Calculated properties

## Ce1 Cu2 Si2 [I4/mmm]
DFT (r2SCAN) results
atomic volume: 16.1 Å^3/atom
experiment: volume 16.59 Å³/atom (198 K, diffraction)

## Fe1 Mn3 Ti4 [P4/mmm], biaxially strained by +3% in the (100) plane
PET-OMat-S (machine-learned potential) results
atomic volume: 13.8 Å^3/atom

## C2N2 [Pbca], at 2 GPa
r2SCAN+D3(BJ) results
atomic volume: 13.7 Å^3/atom

## Cd3 S1 Te2 [Imm2]
r2SCAN+rVV10 results
atomic volume: 31.2 Å^3/atom

## Fe1 Ge2 Mn1 Zr1 [I-4m2], pressure: 1.5 GPa
SevenNet-l3i5 (machine-learned potential) results
atomic volume: 15.1 Å^3/atom

## Cd3 Mg1 Se1 Te3 [P3m1], biaxially strained by -2.4% in the (0001) plane
PET-OMat-S (machine-learned potential) results
atomic volume: 33.2 Å^3/atom

## Cd3HgS2Se2 [R3m], -0.8% biaxial strain in the (11-20) plane
PET-OMat-S (machine-learned potential) results
atomic volume: 28.0 Å^3/atom

## Ge1 In2 O6 Pt1 [R3], +3.6% uniaxial strain parallel to [0001]
r2SCAN+D3(BJ) results
atomic volume: 11.9 Å^3/atom